scheelite-type NaO$_{4}$I was studied in DFT-r2SCAN, where its computed smallest direct gap equals 2.672 eV.
Within DFT-PBE, hawleyite (CdS) (at 2 GPa) is found to have a computed smallest direct gap of 1.110 eV. Measurements on CdS (cubic, F-43m) at ambient pressure find a band gap of 2.48 eV.
Within DFT-HSE06, Cu$_{2}$InGaO$_{4}$ (P2/m) is found to have a computed smallest direct gap of 2.084 eV.
HfZr$_{3}$O$_{8}$ (P$\bar{4}$m2) (-1.6% uniaxial strain along [001]) was studied in DFT-PBEsol, where its computed smallest direct gap equals 3.988 eV.
Within DFT-r2SCAN, Mg3Cd2Zn3S8 (Cmm2) (on the lattice of Mg3Cd2Zn3Se8) is found to have a computed smallest direct gap of 2.192 eV.
CdZnS$_{2}$ (P3m1) (+2% biaxial strain in the (10-10) plane) was studied in HSE06@PBE, where its computed smallest direct gap equals 2.128 eV.
Within DFT-HSE06, Mg2GaVP4 (I-4) (-1% biaxial strain in the (100) plane) is found to have a computed smallest direct gap of 1.318 eV.
hexagonal GeSb4Te7 (P-3m1) (+2% biaxial strain in the (0001) plane) was studied in HSE06@PBE (remark: doubtful: the step to a band edge, which was taken from another method's bands, may not hold here), where its computed smallest direct gap equals 0.178 eV.
Within HSE06@PBE, LiAuS (Fddd) is found to have a computed smallest direct gap of 2.128 eV.
willemite-II Si$_{3}$N$_{4}$ (I$\bar{4}$3d) was studied in DFT (LDA), where its computed smallest direct gap equals 4.102 eV. In experiments on Si3N4 (Fd-3m), the band gap is 5.05 eV.
Within RPBE, Hf$_{2}$ZrSnO$_{8}$ (Pmm2) is found to have a computed smallest direct gap of 3.052 eV.
MgInAlO$_{4}$ (R3m) (-1% uniaxial strain along [1-100]) was studied in HSE06+D4, where its computed smallest direct gap equals 4.286 eV.
Within PBE+D3(BJ), AgAuO (Cmme) (+2.4% uniaxial strain along [100], other dimensions held) is found to have a computed smallest direct gap of 0.636 eV.
Within DFT-HSE06, wurtzite InAs (P6$_{3}$mc) is found to have a computed smallest direct gap of 0.206 eV. Experimentally, InAs (wurtzite, P63mc) has a band gap of 0.48 eV (nanostructure, 10 K, polarized photocurrent spectroscopy).
rock-salt BaS was studied in DFT-r2SCAN, where its computed smallest direct gap equals 2.662 eV. Measurements on it find a smallest direct gap of 3.94 eV (NaCl type, single crystal, 2 K, direct gap at X point).
TlCl (Fm-3m) was studied in HSE03, where its computed smallest direct gap equals 3.134 eV. Experimentally, TlCl (CsCl structure, Pm-3m) has a smallest direct gap of 3.41 eV (4.2 K, X6+ to X6-).